Simulation summary

Calculations on M-type holmium tantalate with r²SCAN yield a bulk modulus of 171 GPa. Calculations on RbPrTe4 (space group P4/nbm) with r²SCAN yield a bulk modulus of 26 GPa. With r2SCAN+rVV10, we obtain for NdNi₂Si₂ (space group I4/mmm) a bulk modulus of 140 GPa. With r2SCAN+U, we obtain for spinel Mn2TiO4 (space group Fd-3m) a bulk modulus of 163 GPa. Calculations on RbSmS₂ (space group R-3m) with r²SCAN yield a bulk modulus of 44 GPa. With r²SCAN, we obtain for Cu₂GaS₃ (space group Cc) a bulk modulus of 86 GPa. With r²SCAN, we obtain for HfTi₃N₂ (space group Amm2) a bulk modulus of 210 GPa. Calculations on CuCrO2 (space group R-3m) with r2SCAN+U yield a bulk modulus of 174 GPa. Experimentally, CuCrO2 (R-3m) has a bulk modulus of 156 GPa (3-layer polytype, powder, synchrotron XRD in diamond anvil cell). Calculations on Sr₄Rh₃C₅ (space group C2/m) with GGA-PBEsol yield a bulk modulus of 79 GPa. Calculations on Ce₂FeO₅ (space group Pnma) with r²SCAN yield a bulk modulus of 144 GPa. With r²SCAN, we obtain for Pd2InSe3 (space group P-3m1) a bulk modulus of 56 GPa. Calculations on half-Heusler TiPtSn (space group F-43m) with r²SCAN yield a bulk modulus of 151 GPa. Calculations on CuZnGaTe₃ (space group Cm) with r2SCAN+rVV10 yield a bulk modulus of 55 GPa. With r²SCAN, we obtain for BaPd₂In₃ (space group P6/mmm) a bulk modulus of 70 GPa. Calculations on BiAlSeCl4 (space group I-4) with r2SCAN+rVV10 yield a bulk modulus of 18 GPa. With r²SCAN, we obtain for wolframite-type scandium tantalate a bulk modulus of 190 GPa.